With PET-MAD-S 1.6+D3(BJ) (machine-learned potential), we obtain for ordered HfS₀.₅Se₁.₅ [P3m1] a volume of 24.4 Å³/atom.

With Stillinger-Weber (force field), we obtain for ordered CdS₀.₅Se₀.₅ [R3m] a volume of 26.2 Å³/atom.

With EAM (force field), we obtain for Fe₂Co₅Pt₃ [P3m1] a volume of 12.5 Å³/atom.

Calculations on InGaN2 [P3m1] with GFN1-xTB (tight binding) yield a volume of 15.0 Å³/atom.

With PBEsol, we obtain for CsKCdSe2 [P-4m2] a volume of 34.2 Å³/atom.

With PET-OMAD-S (machine-learned potential), we obtain for AuC₆ [P6/mmm] (12 GPa) a volume of 9.9 Å³/atom.

Calculations on ordered AgGa₀.₅Al₀.₅S₂ [I-4] with PBEsol yield a volume of 20.8 Å³/atom.

With PBE, we obtain for YCrO₃ (yttrium chromite) [R3c] a volume of 11.3 Å³/atom.

Calculations on YGa₂ [P6/mmm] (-1.5% axial strain in the [0001] direction) with MACE-MPA-0 (machine-learned potential) yield a volume of 21.0 Å³/atom. In experiments on unstrained YGa2 (P6/mmm), the volume is 21.05 Å³/atom (diffraction).

With LDA, we obtain for TiMoN₂ [P6₃/mmc] (under biaxial strain of -1% in the (0001) plane) a volume of 9.3 Å³/atom.

Calculations on Ruddlesden-Popper Sr2HfO4 [I4/mmm] (+2% uniaxial strain along [100]) with PBE yield a volume of 15.7 Å³/atom.

Calculations on Y2AuAgSb4 [P-4m2] with PET-OMat-S (machine-learned potential) yield a volume of 24.5 Å³/atom.